Formula & Space group & Case & experimental value & Theory & Remark & Result \\
\hline
Ti$_3$CuN & P6$_3$/mmc, hexagonal & - & - & DFT-r2SCAN & - & density ρ 5.518 g/cm3; average nearest-neighbor distance 2.199 angstrom; unit cell dimension a 5.617 angstrom; length of lattice vector c 4.872 angstrom; mean Cu-site bond distance (CN = 12) 2.861 angstrom \\
Mg2PtZn & Fm-3m & - & - & SCAN+rVV10 & - & density of states within about 0.2 eV of the Fermi energy 0.271 states/eV per atom; mean magnitude of the group velocity on the Fermi surface 11.58 10⁵ m/s \\
ordered Hf$_{0.5}$Zr$_{0.5}$Re$_2$ & F-43m, cubic & - & - & DFT-PBEsol & - & Drude ħω_p (rms average over x, y and z) 5.501 eV; (ρλ)_avg over directions 7.151 10⁻¹⁶ Ω m²; VRH Poisson's ratio 0.395; aggregate compressional wave velocity V$_P$ 4.631 km s⁻¹; transverse elastic wave velocity in the polycrystal 1.933 km s⁻¹; θ$_D$^el 253.3 K \\
CsAlSeS & Ama2, orthorhombic & +1% uniaxial strain along [001], other dimensions held & - & r2SCAN50 & - & calculated minimum direct band gap 6.403 eV; energy difference ΔE with respect to the unstrained lattice 0.179 meV per atom; tension-positive uniaxial stress 0.162 GPa \\
Rh5Zn & P4/mmm & - & - & DFT-PBEsol & - & volume 13.4 Å3/atom \\
Hf$_3$Se$_2$Te$_4$ & P-3m1, trigonal & - & - & rVV10 & - & frequency of the lowest Γ-point optical mode (negative values denote imaginary frequencies) 17.99 1/cm \\
ZnTl$_2$SnAs$_4$ & I-42m, tetragonal & - & - & DFT-r2SCAN & - & volume 27.9 Å3/atom \\
Ga$_2$InAsSb$_2$ & Imm2, orthorhombic & +1.5% uniaxial strain along [001] & - & DFT-r2SCAN & - & unit cell dimension a 4.299 angstrom; cell parameter along the b axis 4.321 angstrom; length of lattice vector c 18.67 angstrom; density ρ 5.483 g/cm3; average nearest-neighbor distance 2.616 angstrom; minimum distance from In to its nearest neighbors 2.662 angstrom \\
Na$_2$MnSnSe$_4$ & I-4, tetragonal & - & - & DFT-HSE06 & doubtful: it relaxed to a cell whose proportions differ from the given one's by over 8% & m$_h$* (harmonic average over directions) 0.834 m0; maximum atom-resolved spin moment 4.533 μ_B \\
AgCuSb$_2$ & Amm2, orthorhombic & - & - & DFT-HSE06 & - & calculated band gap 0.00 eV \\
L12 TiNi3 & Pm-3m & - & TiNi3 (P63/mmc): volume 11.67 Å³/atom (diffraction) & DFT-r2SCAN & - & volume 11.4 Å3/atom \\
C54 TiGe$_2$ & - & +2% biaxial strain in the (100) plane, other dimensions held & - & DFT-HSE06 & - & frequency of the lowest Γ-point optical mode (negative values denote imaginary frequencies) 92.05 1/cm \\